First-principles data

crystal; symmetry; case; method; remark; result; experiment
TaWTi2C4; P3m1, trigonal; -; BLYP; -; density of states within about 0.2 eV of the Fermi energy 0.548 states/eV per atom; -
TaW2MoAs4; Amm2, orthorhombic; using the TaW2MoP4 cell parameters; r2SCAN+SOC; -; density of states within about 0.2 eV of the Fermi energy 0.347 states/eV per atom; -
Nb3Al5; Cmmm, orthorhombic; -; BEEF-vdW; -; density of states within about 0.2 eV of the Fermi energy 0.490 states/eV per atom; -
Nb2Pt; I4/mcm, tetragonal; -; r2SCAN; -; density of states within about 0.2 eV of the Fermi energy 0.861 states/eV per atom; -
Pt7Sb; Fm-3m, cubic; -; HSE06; -; density of states within about 0.2 eV of the Fermi energy 0.799 states/eV per atom; -
VPt2Se4Te2; C2/m, monoclinic; -; r2SCAN+SOC; -; "density of states within about 0.2 eV of the Fermi energy 0.321 states/eV per atom; maximum spin magnetic moment on a single atom 1.801 Bohr magnetons; magnitude of the largest atomic orbital magnetic moment 0.044 Bohr magnetons"; -
AgBrCl; P21/m, monoclinic; -1% [010] uniaxial strain; vdW-DF3-opt2; -; density of states within about 0.2 eV of the Fermi energy 0.709 states/eV per atom; -
PrRhSi; P4/nmm, tetragonal; -; LDA+SOC; 4f moments left out; "density of states within about 0.2 eV of the Fermi energy 0.891 states/eV per atom; maximum spin magnetic moment on a single atom 0.000 Bohr magnetons"; -
ScInSb2Se2Te4; Pm, monoclinic; -; SCAN; -; density of states within about 0.2 eV of the Fermi energy 0.080 states/eV per atom; -
PtRu3; Pm-3m, cubic; -; LDA; -; "density of states within about 0.2 eV of the Fermi energy 1.019 states/eV per atom; mean Fermi velocity ⟨v_F⟩ 6.031 10⁵ m/s"; -
L12 HfIr3; -; [001]–[110] shear strain: +2.25%; PBEsol; -; "density of states within about 0.2 eV of the Fermi energy 0.695 states/eV per atom; mean Fermi velocity ⟨v_F⟩ 5.038 10⁵ m/s; strain energy 5.478 meV/atom; shearing stress 5.138 GPa"; -
HfTaB4; P6/mmm, hexagonal; -; LDA; -; density of states within about 0.2 eV of the Fermi energy 0.204 states/eV per atom; -
WC-type zirconium monotelluride; -; (10-10) plane strained biaxially by +0.8%; r2SCAN; -; "density of states within about 0.2 eV of the Fermi energy 0.142 states/eV per atom; strain energy 1.640 meV/atom; average of the two in-plane principal stresses (tension taken as positive) 1.379 GPa"; -
LaIrCu; Imma, orthorhombic; -; r2SCAN; -; "density of states within about 0.2 eV of the Fermi energy 0.454 states/eV per atom; free-carrier plasma energy averaged over all directions 3.263 eV; bulk resistivity × MFP, directional mean 20.11 10⁻¹⁶ Ω m²"; -
PtRuCuAl; P42/mmc, tetragonal; -; optB88-vdW; -; "density of states within about 0.2 eV of the Fermi energy 1.010 states/eV per atom; electron spin polarization in an energy window around E_F -7.91 %; maximum spin magnetic moment on a single atom 0.266 Bohr magnetons"; -
Mg6Bi2N; Fm-3m, cubic; -; HSE06; -; density of states within about 0.2 eV of the Fermi energy 0.301 states/eV per atom; -
Pd2Te; P63/mmc; -; AM05; -; density of states within about 0.2 eV of the Fermi energy 0.596 states/eV per atom; -
VRuFe4; F-43m, cubic; -; AM05; doubtful; "density of states within about 0.2 eV of the Fermi energy 1.472 states/eV per atom; electron spin polarization in an energy window around E_F -15.65 %; maximum spin magnetic moment on a single atom 1.903 Bohr magnetons"; -
CrSe2; R-3m; -; r2SCAN+rVV10; -; "density of states within about 0.2 eV of the Fermi energy 0.538 states/eV per atom; mean Fermi velocity ⟨v_F⟩ 3.937 10⁵ m/s; electron spin polarization in an energy window around E_F 56.18 %; maximum spin magnetic moment on a single atom 2.751 Bohr magnetons"; -
Hf2GaB6; P6/mmm, hexagonal; -; LDA; -; density of states within about 0.2 eV of the Fermi energy 0.202 states/eV per atom; -
YNiB2; Amm2, orthorhombic; -; HSE06; -; "density of states within about 0.2 eV of the Fermi energy 0.353 states/eV per atom; mean Fermi velocity ⟨v_F⟩ 3.977 10⁵ m/s; arithmetic mean of the Voigt and Reuss shear moduli 59.04 GPa; Hill-averaged Young's modulus 154.6 GPa; Hill-averaged Poisson ratio 0.309; aggregate compressional wave velocity V_P 6.421 km/s"; -
L10 CoPt; P4/mmm, tetragonal; -2.4% [110] uniaxial strain; r2SCAN+SOC; -; "density of states within about 0.2 eV of the Fermi energy 0.802 states/eV per atom; maximum spin magnetic moment on a single atom 2.178 Bohr magnetons; magnitude of the largest atomic orbital magnetic moment 0.081 Bohr magnetons"; CoPt (P4/mmm): ordered moment 1.7 μB (for Co, on a powder)
W2GaSi3; P4mm, tetragonal; -; LDA; -; density of states within about 0.2 eV of the Fermi energy 0.321 states/eV per atom; -
Hf2RuN3; Immm; -; SG4; -; density of states within about 0.2 eV of the Fermi energy 0.232 states/eV per atom; -
HfTiNS; R3m; -; LDA; -; "density of states within about 0.2 eV of the Fermi energy 0.583 states/eV per atom; mean Fermi velocity ⟨v_F⟩ 4.328 10⁵ m/s"; -
VPt3; Pm-3m, cubic; +3% [001] uniaxial strain; r2SCAN+SOC; -; "density of states within about 0.2 eV of the Fermi energy 0.946 states/eV per atom; maximum spin magnetic moment on a single atom 1.695 Bohr magnetons; magnitude of the largest atomic orbital magnetic moment 0.045 Bohr magnetons"; unstrained VPt3 (phase not stated): ordered moment 1 μB (for V, 1.7 K, atomically ordered)
LaMn2Si2; I4/mmm, tetragonal; -; PBEsol; -; "density of states within about 0.2 eV of the Fermi energy 0.602 states/eV per atom; electron spin polarization in an energy window around E_F -3.83 %; maximum spin magnetic moment on a single atom 1.723 Bohr magnetons"; ordered moment 2.4 μB (for Mn, roughly, the total moment in a canted structure, at 2 K, by neutron diffraction)
NbCu2Pt; P4/mmm; on the lattice of NbRu2Pt; r2SCAN; -; "density of states within about 0.2 eV of the Fermi energy 1.333 states/eV per atom; mean Fermi velocity ⟨v_F⟩ 2.598 10⁵ m/s; free-carrier plasma energy averaged over all directions 4.994 eV; in-plane Drude plasma frequency 5.386 eV; Drude plasma frequency for light polarized along c 4.100 eV; bulk resistivity × MFP, directional mean 7.013 10⁻¹⁶ Ω m²"; -
ordered Hf0.5Zr0.25Ti0.25N; Cmmm, orthorhombic; -; PBEsol; doubtful: the k-mesh, or the interpolation on it, may be too coarse; density of states within about 0.2 eV of the Fermi energy 0.378 states/eV per atom; -
KAg2Cu3P2; R-3m, rhombohedral; -; r2SCAN; -; density of states within about 0.2 eV of the Fermi energy 0.065 states/eV per atom; -
Ta2V2WFe; P4mm; -; PBEsol; -; "density of states within about 0.2 eV of the Fermi energy 0.707 states/eV per atom; electron spin polarization in an energy window around E_F 11.49 %; arithmetic mean of the Voigt and Reuss shear moduli 73.41 GPa; Hill-averaged Young's modulus 199.0 GPa; elastic stiffness constant C11 347.7 GPa; elastic stiffness constant C12 184.7 GPa"; -
1T-hafnium ditelluride; -; at 1.5 gigapascals; rMS-RPBEl; -; "density of states within about 0.2 eV of the Fermi energy 0.277 states/eV per atom; mean Fermi velocity ⟨v_F⟩ 4.669 10⁵ m/s"; -